DFT results

LC-ωPBE predicts that Cd6S4SeTe (space group P3m1) has a calculated smallest direct gap of 5.273 eV.
HSE12 predicts that Pt₅CdSb (space group P4/mmm) has an elastic constant C33 of 252.7 GPa, an elastic constant C44 of 83.10 GPa, a Poisson's ratio (Hill average) of 0.353, a longitudinal speed of sound in a polycrystal of 4.114 km/s, a transverse speed of sound in a polycrystal of 1.959 km/s and an elastic Debye temperature of 254.0 K.
r²SCAN gives ZrV3C4 (space group Pm-3m) a density of states within about 0.2 eV of the Fermi level of 0.544 states/eV per atom, a shear modulus (Hill average) of 195.3 GPa, a Young's modulus (Hill average) of 474.8 GPa, an elastic constant C11 of 565.6 GPa, an elastic constant C12 of 133.8 GPa and an elastic constant C44 of 182.8 GPa.
LDA gives SnIrTe₄ (space group C2/m) a formation energy of -0.15 eV/atom.
r²SCAN gives BAl₃N₂As₂ (space group Cm) a mean distance from the B site to its first shell of neighbours of 1.586 Å.
GGA-PBEsol predicts that Pt₂W₃Mo₃ (space group R32) has a formation energy of -0.07 eV/atom.
PET-OMAD-S (machine-learned potential) predicts that TiSc₂N (space group Immm) (lattice fixed to that of Sc₂ZrN) has a lowest optical phonon at the zone centre (negative if imaginary) of 167.3 cm⁻¹.
r²SCAN+D3(BJ) predicts that Al₂Ga₂Te₅Se (space group Cm) has a formation energy of -0.48 eV/atom.
GGA-PBEsol gives MgV₅ (space group Cmmm) a formation energy of 0.22 eV/atom.
r²SCAN predicts that tin dioxide (space group P4₂/nmc) has a mean electronic relative permittivity of 4.751 and a long-wavelength refractive index (mean over directions) of 2.180. In experiments on SnO2 (P42/mnm), the electronic permittivity is 4.05 (average over crystal directions) and the refractive index is 2 (at 589 nm).
r²SCAN gives IrCo₂ (space group P-6m2) (lattice fixed to that of Ru₂Ir) a density of states within about 0.2 eV of the Fermi level of 0.809 states/eV per atom, a spin polarisation near the Fermi level of -49.41 % and a largest spin moment on one atom of 2.171 μB.
rVV10 gives In2N (space group R-3m) a lowest optical phonon at the zone centre (negative if imaginary) of 31.24 cm⁻¹.
GFN1-xTB (tight binding) gives Sn₇Ge₄Si (space group P3m1) an elastic constant C44 of 16.34 GPa, a Poisson's ratio (Hill average) of 0.354, a Vickers hardness (empirical estimate) of 2.646 GPa, a longitudinal speed of sound in a polycrystal of 3.770 km/s, a transverse speed of sound in a polycrystal of 1.794 km/s and an elastic Debye temperature of 195.1 K.
GGA-PBEsol gives lanthanum trialuminide (space group Pm-3m) (remark: doubtful) a density of states within about 0.2 eV of the Fermi level of 0.465 states/eV per atom and a mean Fermi velocity of 5.865 10⁵ m/s.
GGA-PBEsol predicts that SrLa2AlO (space group P4/mmm) has a density of states within about 0.2 eV of the Fermi level of 0.499 states/eV per atom, a shear modulus (Hill average) of 39.49 GPa, a Young's modulus (Hill average) of 97.85 GPa, an elastic constant C11 of 128.0 GPa, an elastic constant C12 of 40.39 GPa and an elastic constant C13 of 30.79 GPa.
PET-OMat-S (machine-learned potential) gives Cu₂NiSc₃ (space group Cmmm) (under biaxial strain of +3% in the (001) plane, other dimensions fixed) (remark: without LO-TO splitting) a highest zone-center phonon frequency of 208 cm-1.